BVO₄ (I4̄), at a pressure of 6 GPa; MS2; hole mass (harmonic mean over directions) 2.631 m_e
CdGe₂SiTe₅ (P3m1), biaxial ε∥ = -2.4%, (0001) plane; DFT (PBE); density of states within about 0.2 eV of the Fermi level 0.536 states/eV per atom
InBi (indium monobismuthide) (F4̄3m); PET-OMat-S (machine-learned potential); volume 40 Å³ per atom; vs expt.: InBi (P4/nmm): volume 29.88 Å³/atom (diffraction)
AlN (P63/mmc), started as P63/mmc; rSCAN; formation energy -0.8 eV per atom; vs expt.: AlN (P63mc): formation enthalpy -302 kJ/mol
TiGeSi₂N₄O₂ (P1); DFT-LDA; calculated band gap 2.5 eV
AuAg₂Bi (P6̄m2); DFT (PBE); formation energy 0.2 eV per atom
SnSSe (P3̄m1); DFT-LDA; calculated band gap 0.6 eV; vs expt.: SnSSe (alloy, P-3m1): band gap 1.59 eV (nanostructure, diffuse reflectance)
SiCl₃ (C2/m), shear strain of +6.75% between the [010] and [100] directions; HSE06@PBE; calculated band gap 6.1 eV
ZrTi₃N₄ (Pm3̄m), uniaxial [001] strain of +2%, laterally clamped; RPBE; density of states within about 0.2 eV of the Fermi level 0.462 states/eV per atom; energy relative to the unstrained cell 5.473 meV/atom; uniaxial stress, positive in tension 8.040 GPa
TiTa₂NbCo₈ (P3m1); DFT (PBEsol); volume 12 Å³ per atom
β-bismuth(III) fluoride, biaxial ε∥ = +1%, (001) plane; DFT (PBEsol); energy relative to the unstrained cell 0.692 meV/atom; mean in-plane stress, positive in tension 1.350 GPa
ScB₂N₃ (C2/m); rVV10; density 3.286 g/cm³; mean distance to the nearest neighbour 1.573 Å; lattice constant a 11.37 Å; lattice constant b 2.616 Å; lattice constant c 7.918 Å; β of the conventional cell 111.3 °
BaTiO₃ (barium metatitanate) (Amm2), biaxial ε∥ = -1%, (001) plane; DFT (PBE); volume 13 Å³ per atom; vs expt.: unstrained BaTiO3 (Amm2): volume 12.85 Å³/atom (diffraction)
In₃AlO₆ (R3), biaxial ε∥ = -2.4%, (0001) plane; DFT (PBEsol); lowest optical phonon at the zone centre (negative if imaginary) 134.3 cm⁻¹
hexagonal close-packed elemental ruthenium; DFT (r2SCAN); bulk modulus 340 GPa; vs expt.: bulk modulus 320.8 GPa (300 K)
ZnCr2O4 (Fd-3m), +1.2% biaxial strain in the (001) plane; DFT (PBEsol) (remark: not the ground state; without LO-TO splitting); highest zone-center phonon 649 cm⁻¹; vs expt.: unstrained ZnCr2O4 (cubic normal spinel, Fd-3m): highest zone-centre phonon 684 cm⁻¹ (powder, 300 K, Raman)
Cu₄Ga₂O₇ (P6₃/mmc); DFT (PBEsol); density 5.952 g/cm³; mean distance to the nearest neighbour 1.925 Å; lattice constant a 3.142 Å; lattice constant c 33.00 Å; mean distance from the Cu site to its 4 nearest neighbours 1.940 Å
K (elemental potassium) (Im3̄m); PET-OMat-S (machine-learned potential); volume 73 Å³ per atom; vs expt.: volume 72.23 Å³/atom (78 K, diffraction)
cubic perovskite CsCdF3 (Pm-3m); DFT (PBE); lowest optical phonon at the zone centre (negative if imaginary) 73.16 cm⁻¹; mean electronic relative permittivity 2.611; long-wavelength refractive index (mean over directions) 1.616; birefringence (extraordinary less ordinary index) 0.000
wurtzite InAs (P63mc), +0.5% biaxial strain in the (0001) plane; GFN1-xTB (tight binding); volume 28 Å³ per atom; vs expt.: unstrained InAs (F-43m): volume 27.79 Å³/atom (diffraction)
Pd2SeTe, sheet, on the lattice of Ni2SeTe; DFT (PBEsol); density of states within about 0.2 eV of the Fermi level 0.646 states/eV per atom
Mg₂LaNi₉ (R3̄m), biaxial ε∥ = +0.5%, (0001) plane; DFT (PBEsol) (remark: doubtful); spin polarisation near the Fermi level -22.08 %
Sn₃CGe₂ (I4̄m2); DFT (PBE); volume 25 Å³ per atom
rhombohedral BiFeO3 (R3c), +3% uniaxial strain along [0001]; HSE03 (remark: not the ground state); calculated band gap 2.5 eV